Computed values

- orthorhombic Bi<sub>2</sub>S<sub>3</sub>: rVV10, Reuss's bound, as under hydrostatic pressure bulk modulus B 36 GPa; vs experiment: bulk modulus 36.6 GPa (pressure-volume equation of state)
- distorted rutile MoO<sub>2</sub>: r2SCAN meta-GGA atomisation energy per atom 5.87 eV per atom; vs experiment: cohesive energy 6 eV per atom (heat of atomization of crystalline solid)
- cubic KTaO<sub>3</sub>: HSE06 hybrid DFT bulk modulus B 212 GPa; vs experiment: bulk modulus 230 GPa
- Ba2ZnV2O8 [P21/c]: RPBE computed smallest direct gap 3.41 eV
- orthorhombic SnSe [Pnma]: HSE06 hybrid DFT atomic volume 27.8 Å³/atom; vs experiment: SnSe (Fm-3m): volume 27.27 Å³/atom (diffraction)
- Heusler LiPd<sub>2</sub>Ge: r2SCAN meta-GGA heat of formation -0.58 eV per atom
- Na<sub>3</sub>Li(SO<sub>4</sub>)<sub>2</sub>·6H<sub>2</sub>O [R3c]: HSE06 hybrid DFT elastic stiffness constant C<sub>33</sub> 53.7 GPa, elastic stiffness constant C<sub>44</sub> 13.7 GPa, elastic stiffness constant C<sub>66</sub> 15.9 GPa
- post-perovskite CaPtO<sub>3</sub>: rev-vdW-DF2 elastic stiffness constant C<sub>33</sub> 312 GPa, elastic stiffness constant C<sub>44</sub> 67.9 GPa, elastic stiffness constant C<sub>66</sub> 87.0 GPa
- eta-Ti<sub>4</sub>Ni<sub>2</sub>O: r2SCAN meta-GGA Ti spin magnetic moment m<sub>s</sub> 0.46 μ_B, Ni spin magnetic moment m<sub>s</sub> 0.42 μ_B
- monoclinic CuO: revPBE heat of formation -0.46 eV per atom; vs experiment: formation enthalpy -157.3 kJ/mol (tenorite, 298 K)
- FeO [Fm-3m]: vdW-DF2 computed band gap 0.00 eV
- ZnIn2Te4 [I-4]: DFT-LDA atomic volume 31.6 Å³/atom
- alpha-AgGaO<sub>2</sub> [R-3m]: r²SCAN+rVV10 bulk modulus B 166 GPa; vs experiment: bulk modulus 172 GPa (delafossite, powder, high-pressure X-ray diffraction)
- cubic GaV<sub>4</sub>Se<sub>8</sub>: MS2 net spin moment 0.38 μB per atom; vs experiment: GaV4Se8 (rhombohedral lacunar spinel, R3m): saturation moment per atom 0.06462 μB (single crystal, in a saturating field, SQUID magnetometry)
- alpha-Bi<sub>2</sub>Te<sub>3</sub>: r²SCAN+rVV10 heat of formation -0.27 eV per atom; vs experiment: formation enthalpy -77.4 kJ/mol (298 K)
- TlBiS<sub>2</sub> [R-3m]: rVV10 cell parameter a 4.175 angstrom, length of lattice vector c 22.188 angstrom; vs experiment: a = 4.104, c = 21.872 Å (295 K, diffraction)